HSE run on ordered In0.5Al0.5As0.5Sb0.5 (R3m, rhombohedral) finished: theoretical band gap = 0.8 eV
MACE-MPA-0 (machine-learned potential) run on TaTiIr2 (P4/mmm, tetragonal) finished: cell volume per atom = 15 Å3/atom
GGA-PBE run on WC-type molybdenum monocarbide, at 12 GPa finished: lowest optical phonon frequency at Γ (imaginary shown as negative) = 558.4 cm-1
GGA-PBEsol run on PtSSe, atomically thin sheet, -0.8% biaxial strain in its plane finished: strain-induced change in total energy = 1.793 meV/atom, average in-plane stress (tensile positive) = -0.824 N/m
GGA-PBE run on PtNi3GeSi3 (Pm), +2.4% uniaxial strain along [010], other dimensions held finished: density of states N(E) averaged over approximately EF ± 0.2 eV = 0.306 states/eV per atom
PET-OMat-S (machine-learned potential) run on CrZnSe2 (P3m1) finished: lowest optical phonon frequency at Γ (imaginary shown as negative) = 44.61 cm-1
GGA-PBE run on SnSSe, sheet, on the lattice of WSSe finished: density of states N(E) averaged over approximately EF ± 0.2 eV = 0.250 states/eV per atom
r²SCAN run on Ag3Au (Cmmm, orthorhombic), on the lattice of Ag3In (remark: doubtful) finished: Fermi velocity averaged over the Fermi surface = 13.60 10⁵ m/s
GGA-PBEsol run on ordered Sc0.75In0.25N (R-3m, rhombohedral) finished: static εr = 47
GGA-PBEsol run on ordered In0.5Ga0.5Te, atomically thin sheet (remark: doubtful) finished: E_vac − E_VBM = 5.4 eV
revPBE run on AuCu2 (P-3m1, trigonal), -3% uniaxial strain along [0001], other dimensions held finished: density of states N(E) averaged over approximately EF ± 0.2 eV = 0.287 states/eV per atom, Fermi velocity averaged over the Fermi surface = 10.94 10⁵ m/s, stress along the uniaxial loading direction (positive for tension) = -6.482 GPa
GGA-PBEsol run on rock-salt AgCl (Fm-3m), +1.5% shear strain between [001] and [110] finished: lowest optical phonon frequency at Γ (imaginary shown as negative) = 114.8 cm-1, one-third of the trace of the high-frequency dielectric tensor = 5.471, n_avg (long-wavelength limit, mean over directions) = 2.339 [measured: unstrained AgCl (Fm-3m): electronic permittivity = 4, refractive index = 2.0224 (at 1000 nm, 293 K)]
r2SCAN+D3(BJ) run on La2S2Se (P-3m1, trigonal) finished: electron effective mass = 0.73 m₀
MACE-MPA-0 (machine-learned potential) run on ordered PbHf0.5Zr0.5O3 (Fm-3m, cubic) finished: cell volume per atom = 15 Å3/atom
PET-OMat-S (machine-learned potential) run on CrFe3Si4 (R3, rhombohedral) finished: lowest optical phonon frequency at Γ (imaginary shown as negative) = 182.7 cm-1
PET-OMAD-S+D3(BJ) (machine-learned potential) run on LiSbSe2 (Cm, monoclinic) finished: cell volume per atom = 22 Å3/atom